DFT results

tetragonal LuFeC2 (space group P4/nmm, #129)
functional: DFT-PBEsol
formation energy: -0.3 eV per atom

tetragonal ordered Ba0.5Sr0.5Cl2 (space group P4/mmm, #123), +2.4% biaxial strain in the (110) plane, other dimensions held
functional: PET-OMat-S (machine-learned potential)
energy relative to the unstrained cell: 8.040 meV/atom
mean in-plane stress, positive in tension: 1.612 GPa

tetragonal Zn3BeN2O (space group P4/mmm, #123)
functional: DFT-PBEsol
lowest optical phonon at the zone centre (negative if imaginary): 92.91 cm⁻¹

orthorhombic ZrFe5B2 (space group Immm, #71), no spin
functional: hybrid DFT (HSE06)
calculated band gap: 0.0 eV

TiPtS2Se2 (space group P-3m1), -1.5% biaxial strain in the (11-20) plane
functional: r2SCAN+rVV10
volume: 20 Å³ per atom

orthorhombic MnAl6
functional: PET-OMat-S (machine-learned potential)
volume: 15 Å³ per atom

Al4SbAs3 (space group Amm2)
functional: DFT-PBEsol
calculated smallest direct gap: 0.682 eV

thortveitite-type Mg2As2O7 (space group C2/m), +2% uniaxial strain along [010]
functional: DFT (LDA)
calculated band gap: 3.4 eV

tetragonal Cu2HgSiSe4 (space group I-42m, #121)
functional: MACE-MPA-0 (machine-learned potential)
shear modulus (Hill average): 20.44 GPa
Young's modulus (Hill average): 54.77 GPa
elastic constant C11: 75.91 GPa
elastic constant C12: 52.41 GPa
elastic constant C13: 47.87 GPa
elastic constant C33: 67.16 GPa

RaMoF6 (space group R-3m)
functional: DFT (r2SCAN)
formation energy: -3.3 eV per atom

monoclinic C12H8AgN5O3 (space group C2, #5)
functional: CHGNet 0.3.0+D3(BJ) (machine-learned potential)
volume: 11 Å³ per atom
expt.: volume = 11.46 Å³/atom (293 K, diffraction)

hexagonal HfWN2 (space group P-6, #174), +0.8% biaxial strain in the (10-10) plane
functional: MACE-MPA-0 (machine-learned potential)
energy relative to the unstrained cell: 0.587 meV/atom
mean in-plane stress, positive in tension: 1.210 GPa

cubic PdF2 (palladium(II) fluoride) (space group Fm-3m, #225)
functional: SCAN+rVV10
volume: 12 Å³ per atom
expt.: PdF2 (P42/mnm): volume = 13.64 Å³/atom (diffraction)

orthorhombic perovskite potassium niobate, +3% shear strain between [001] and [100]
functional: mBJ
remark: doubtful
hole mass (harmonic mean over directions): 1.838 m_e

cubic CS2 (carbon disulfide) (space group Pa-3, #205)
functional: rVV10
volume: 26 Å³ per atom

cubic USi3 (uranium trisilicide) (space group Pm-3m, #221)
functional: PET-OMat-S (machine-learned potential)
volume: 16 Å³ per atom
expt.: volume = 16.36 Å³/atom (diffraction)